compound; symmetry; system; method; remark; result; measured
Sb2S3; -; sheet, biaxially strained in plane by +0.75%; optB88-vdW; -; ionization potential 5.65 eV; -
PbGeSe2Te; -; sheet, in the PbSnSe2Te lattice; DFT (LDA); doubtful: the average over energy may be far from the value at the Fermi level itself, and can even change the other way; density of states within about 0.2 eV of the Fermi level 0.675 states/eV per atom; -
LuRbAsI; R3m, no. 160; -; PBE+D3(BJ); -; volume 33.2 Å³/atom; -
HfZrPbBaO6; Pmmm, no. 47; in the BaPbZrTiO6 lattice; DFT (PBE); -; theoretical smallest direct gap 3.755 eV; -
Ru2PbSrO6; I-42m, no. 121; -; r2SCAN+rVV10; doubtful: it includes the strain energy of another functional's geometry; formation energy -1.64 eV/atom; -
Mg3CdS3Te; P3m1, no. 156; biaxially strained by +2% in the (0001) plane; GLLB-SC; -; electron effective mass 0.28 m_e; -
GaN; -; uniaxial [1-100] strain of -1%; GFN1-xTB (tight binding); without LO-TO splitting; highest zone-center phonon 462 cm-1; unstrained GaN (P63mc): highest zone-centre phonon = 692 cm⁻¹ (300 K, inelastic x-ray scattering)
BiSbTe3; -; sheet, biaxially strained in plane by -0.5%; DFT (PBEsol); -; electron affinity 4.30 eV; -
PbHgSeTe; R3m; -; PET-OMAD-S (machine-learned potential); -; volume 27.6 Å³/atom; -
PbSnGe2; Pmm2, no. 25; biaxially strained by -1.6% in the (100) plane; DFT (PBEsol); -; "density of states within about 0.2 eV of the Fermi level 0.178 states/eV per atom; energy relative to the unstrained cell 3.305 meV/atom; mean in-plane stress, positive in tension -1.109 GPa"; -
CoCuSnBi; P3m1; on the lattice of AuCuSnBi; DFT (PBE); -; "mean distance to the nearest neighbour 2.678 Å; mean distance from the Co site to its 8 nearest neighbours 2.774 Å"; -
Na4AuCoO5; Cmcm; -; PBE+U; -; largest spin moment on one atom 2.970 μB; -